First-principles data

hybrid DFT (HSE06) run on 2H-InAgO2 (10-10), top layer AgO2, then 2 In, from the bulk band edges finished: E_vac − E_VBM = 6.50 eV
hybrid DFT (HSE06) run on Ge3N4 in P31c, (0001) surface, ending in 3 N over 3 Ge, from the bulk band edges finished: E_vac − E_VBM = 7.36 eV
DFT (r2SCAN) run on CuLa2SbS5 (100) in Ima2, top layer half a layer of S, then LaSbS, from the bulk band edges finished: E_vac − E_VBM = 5.65 eV
hybrid DFT (HSE06) run on CdCu2SiTe2Se2 (111) in Fmm2, top layer half a layer of Cd, then Se, from the bulk band edges finished: E_vac − E_VBM = 5.51 eV
hybrid DFT (HSE06) run on C2H6CdO6 (010) in P21/c, top layer HO, then O, from the bulk band edges finished: E_vac − E_VBM = 8.12 eV
hybrid DFT (HSE06) run on C3H12NNaO8P2 (101) in P-1, top layer 2 H (out of H2O), then O, Na, H2O, H, O (out of H2O) and H, from the bulk band edges finished: E_vac − E_VBM = 6.65 eV
hybrid DFT (HSE06) run on GeS in P4/nmm, (101) surface, ending in S over Ge, from the bulk band edges finished: E_vac − E_VBM = 5.10 eV; vs experiment: GeS (orthorhombic (GeS-type, Pnma)): ionisation energy 5.7 eV (photoemission)
r²SCAN+rVV10 run on Cd4MgTe5 (001) in I-4m2, top layer half a layer of Cd, then Te, Cd, Te, Cd, Te and Mg, from the bulk band edges finished: E_vac − E_VBM = 5.41 eV
hybrid DFT (HSE06) run on Ba6SrZrB6O18 (02-21) in R-3, top layer 2 O, then B, from the bulk band edges finished: E_vac − E_VBM = 6.63 eV
hybrid DFT (HSE06) run on Ca2O(SO4) in C2/m, (001) surface, ending in O over OS, from the bulk band edges finished: E_vac − E_VBM = 7.08 eV
hybrid DFT (HSE06) run on MoInO4 (0001) in P-3m1, top layer half a layer of In, then O, from the bulk band edges finished: E_vac − E_VBM = 7.54 eV
hybrid DFT (HSE06) run on Sr3SiO5 (100) in P4/ncc, top layer Sr, then O, from the bulk band edges finished: E_vac − E_VBM = 4.41 eV
r²SCAN+rVV10 run on ScMgYSe4 (011) in Imma, top layer half a layer of Y, then Mg, from the bulk band edges finished: E_vac − E_VBM = 5.12 eV
DFT (r2SCAN) run on La2SiO4Se (100) in Pbcm, top layer Se, then La, from the bulk band edges finished: E_vac − E_VBM = 5.69 eV
r²SCAN+rVV10 run on InScBa2S5 (100) in Cmc21, top layer InScBa2S5, then InScBa2S5, from the bulk band edges finished: E_vac − E_VBM = 5.15 eV
hybrid DFT (HSE06) run on H-LaBO3 in P21/m, (001) surface, ending in 2 O over La, from the bulk band edges finished: E_vac − E_VBM = 6.52 eV
hybrid DFT (HSE06) run on GaYBa2Te5 (010) in Cmc21, top layer YTe, then Te, from the bulk band edges finished: E_vac − E_VBM = 5.30 eV
DFT (r2SCAN) run on Cu2SrBaO4 (001) in Amm2, top layer O, then Ba, from the bulk band edges finished: E_vac − E_VBM = 2.29 eV
DFT (r2SCAN) run on Ag2TiO3 in C2/c, (110) surface, ending in half a plane of Ag over O, from the bulk band edges finished: E_vac − E_VBM = 5.66 eV
r²SCAN+U run on trirutile WCr2O6 (001), top layer CrO2, then WO2, from the bulk band edges finished: E_vac − E_VBM = 4.63 eV
hybrid DFT (HSE06) run on Al3GaAs4 (210) in P-43m, top layer half a layer of Al, then half a layer of As, Al (out of GaAl) and 2 As, from the bulk band edges finished: E_vac − E_VBM = 5.60 eV
hybrid DFT (HSE06) run on NiNb2O6 in Pbcn, (110) surface, ending in O over O and NiNb, from the bulk band edges finished: E_vac − E_VBM = 7.56 eV
hybrid DFT (HSE06) run on Tl2CS3 in C2/c, (110) surface, ending in Tl over S, from the bulk band edges finished: E_vac − E_VBM = 5.09 eV
hybrid DFT (HSE06) run on VYO4 (001) in Cmcm, top layer half a layer of Y, then O, from the bulk band edges finished: E_vac − E_VBM = 6.92 eV